Calculations on rhombohedral Ga$_3$In$_2$N$_3$As$_2$ in R3m with DFT (PBEsol) (remark: without LO-TO splitting) yield a highest-frequency Γ mode without LO–TO splitting of 616 1/cm.
Calculations on SrCaAg2Ga2 in P-3m1 with r2SCAN meta-GGA (remark: without LO-TO splitting) yield a highest-frequency Γ mode without LO–TO splitting of 194 1/cm.
With DFT-LDA, we obtain for cubic TaIn$_3$S$_4$ in I$\bar{4}$3m (remark: without LO-TO splitting) a highest-frequency Γ mode without LO–TO splitting of 425 1/cm.
Calculations on trigonal GaBP$_2$ in P3m1 with PET-OMAD-S (machine-learned potential) (remark: without LO-TO splitting) yield a highest-frequency Γ mode without LO–TO splitting of 697 1/cm.
Calculations on orthorhombic ZnCu$_2$SiS$_2$Se$_2$ in Fmm2 (under 4 GPa) with r2SCAN meta-GGA (remark: without LO-TO splitting) yield a highest-frequency Γ mode without LO–TO splitting of 483 1/cm.
Calculations on AuInTe4 in C2/m with DFT (PBEsol) (remark: without LO-TO splitting) yield a highest-frequency Γ mode without LO–TO splitting of 157 1/cm.
Calculations on YC in Cmcm (on the lattice of YB) with HSE03 (remark: without LO-TO splitting) yield a highest-frequency Γ mode without LO–TO splitting of 489 1/cm.
Calculations on hexagonal-diamond Ge in P63/mmc (+1.5% shear strain between [0001] and [11-20]) with r2SCAN meta-GGA (remark: without LO-TO splitting) yield a highest-frequency Γ mode without LO–TO splitting of 295 1/cm. As measured, unstrained Ge (4-layer polytype, P63/mmc) has a highest zone-centre phonon of 299 cm⁻¹ (powder, Raman).
With GFN1-xTB (tight binding), we obtain for cubic CdPd$_7$ in Fm$\bar{3}$m (remark: without LO-TO splitting) a highest-frequency Γ mode without LO–TO splitting of 190 1/cm.
Calculations on Ca2PdIn in P4/mmm with PET-OMat-S (machine-learned potential) (remark: doubtful: it relaxed to a cell whose proportions differ from the given one's by over 8%; without LO-TO splitting) yield a highest-frequency Γ mode without LO–TO splitting of 224 1/cm.
Calculations on trigonal ordered In$_{0.5}$Al$_{0.5}$Sb in P3m1 with DFT (PBEsol) (remark: without LO-TO splitting) yield a highest-frequency Γ mode without LO–TO splitting of 305 1/cm.
Calculations on YGaCO in R-3m (-1.5% uniaxial strain along [1-100]) with r2SCAN meta-GGA (remark: without LO-TO splitting) yield a highest-frequency Γ mode without LO–TO splitting of 666 1/cm.
With r2SCAN meta-GGA, we obtain for tetragonal In$_3$NaP$_2$Se$_2$ in P$\bar{4}$m2 (remark: without LO-TO splitting) a highest-frequency Γ mode without LO–TO splitting of 328 1/cm.
Calculations on BaCd2AuZn in I4mm with DFT (PBEsol) (remark: without LO-TO splitting) yield a highest-frequency Γ mode without LO–TO splitting of 161 1/cm.
Calculations on orthorhombic Al$_2$Te$_5$ in Cmc2$_1$ with rVV10 (remark: without LO-TO splitting) yield a highest-frequency Γ mode without LO–TO splitting of 358 1/cm.
Calculations on cubic AgAuYMg in F$\bar{4}$3m with DFT-LDA (remark: without LO-TO splitting) yield a highest-frequency Γ mode without LO–TO splitting of 219 1/cm.
Calculations on BaCaIr2Ge6 in Amm2 (at 6 GPa) with r2SCAN meta-GGA (remark: without LO-TO splitting) yield a highest-frequency Γ mode without LO–TO splitting of 269 1/cm.
With r2SCAN+D3(BJ), we obtain for tetragonal AlLaLi$_2$O$_4$ in I$\bar{4}$2m ((110) in-plane biaxial strain of +2.4%) (remark: without LO-TO splitting) a highest-frequency Γ mode without LO–TO splitting of 692 1/cm.
Calculations on monoclinic ScSbSe$_3$ in P2$_1$/m with DFT (PBEsol) (remark: without LO-TO splitting) yield a highest-frequency Γ mode without LO–TO splitting of 273 1/cm.
Calculations on monoclinic AlTa in P2$_1$/m with DFT (PBEsol) (remark: without LO-TO splitting) yield a highest-frequency Γ mode without LO–TO splitting of 349 1/cm.
With DFT (PBEsol), we obtain for tetragonal TiPbO$_3$ ((100) in-plane biaxial strain of +1%) (remark: without LO-TO splitting) a highest-frequency Γ mode without LO–TO splitting of 690 1/cm. In experiments on unstrained TiPbO3 (tetragonal, P4mm), the highest zone-centre phonon is 794 cm⁻¹ (single crystal, A1(LO3) mode, Raman).
Calculations on cubic PbSc$_3$ in Pm$\bar{3}$m with DFT-LDA (remark: without LO-TO splitting) yield a highest-frequency Γ mode without LO–TO splitting of 216 1/cm.
Calculations on Rb2Cs2OIBr in #107 with r2SCAN meta-GGA (remark: without LO-TO splitting) yield a highest-frequency Γ mode without LO–TO splitting of 240 1/cm.
Calculations on monoclinic CoSrS$_2$O$_8$ in C2/m (lattice fixed to that of BaCoS$_2$O$_8$) with PET-OMat-S (machine-learned potential) (remark: without LO-TO splitting) yield a highest-frequency Γ mode without LO–TO splitting of 1133 1/cm.
Calculations on rhombohedral TiW$_4$Ta$_2$ in R$\bar{3}$m with PET-MAD-S 1.6 (machine-learned potential) (remark: without LO-TO splitting) yield a highest-frequency Γ mode without LO–TO splitting of 225 1/cm.
With rVV10, we obtain for SnCdSeTe in Pmc21 (on the lattice of SnGeSeTe) (remark: without LO-TO splitting) a highest-frequency Γ mode without LO–TO splitting of 157 1/cm.
Calculations on PtCoO2 in R-3m (+2.4% biaxial strain in the (0001) plane, other dimensions held) with DFT (PBEsol) (remark: without LO-TO splitting) yield a highest-frequency Γ mode without LO–TO splitting of 678 1/cm. When unstrained PtCoO2 (delafossite, R-3m) is measured, the highest zone-centre phonon is 728 cm⁻¹ (A1g, highest of Raman-active modes only, Raman scattering).
Calculations on cubic Pt$_3$Mn in Pm$\bar{3}$m (lattice fixed to that of MnFe$_3$) with DFT-LDA (remark: without LO-TO splitting) yield a highest-frequency Γ mode without LO–TO splitting of 433 1/cm.
Calculations on orthorhombic GaZn$_2$LiSr in Imm2 with DFT (PBEsol) (remark: without LO-TO splitting) yield a highest-frequency Γ mode without LO–TO splitting of 364 1/cm.
Calculations on cubic Mg$_2$Ca$_6$C in Fm$\bar{3}$m with PET-OMAD-S (machine-learned potential) (remark: without LO-TO splitting) yield a highest-frequency Γ mode without LO–TO splitting of 391 1/cm.
With r2SCAN meta-GGA, we obtain for Cs2Na3LiF6 in C2 (remark: without LO-TO splitting) a highest-frequency Γ mode without LO–TO splitting of 414 1/cm.
Calculations on tetragonal PtNbSi$_2$ in P4/nmm with r2SCAN meta-GGA (remark: without LO-TO splitting) yield a highest-frequency Γ mode without LO–TO splitting of 359 1/cm.